Simulation summary

When Si: silicon with 3 N added, in charge state +1, structure 8a02b5 is calculated with PBEsol, the energy change from the start is -3.60 eV.
We ran r2SCAN+rVV10 on 6R-PbI2 in R-3m and found that its net spin moment is 0.00 μB per atom.
As measured, NbS2Cl2 (monoclinic, C2/m) has a density of 3.45 g/cm³ (X-ray density). When NbS2Cl2 in P-1 is calculated with r2SCAN+rVV10, the density ρ is 3.44 g/cm^3, the energy relative to the most stable decomposition products is -50 meV/atom and the cohesive energy (E_coh) is 4.39 eV per atom.
Experiment gives InP (F-43m) a volume of 25.41 Å³/atom (diffraction). We ran r2SCAN+rVV10 on InP and found that its average volume per atom is 25.5 Å3/atom.
We ran DFT-r2SCAN on Ti2VSi5Sb in No. 59 and found that its net spin moment is 0.00 μB per atom.
When delafossite AuAlO2 in No. 166 is calculated with DFT-r2SCAN, the modulus of rigidity is 78 GPa and the modulus of elasticity in tension is 205 GPa.
We ran r2SCAN+rVV10 on La3YSb2 in No. 115 and found that its density ρ is 6.44 g/cm^3, its energy relative to the most stable decomposition products is 51 meV/atom, its cohesive energy (E_coh) is 4.79 eV per atom and its DOS at EF is 0.83 per eV per atom.
We ran DFT-PBE on the (10-17) surface of AcThN2 in R-3m and found that its E_vac − EF is 2.24 eV.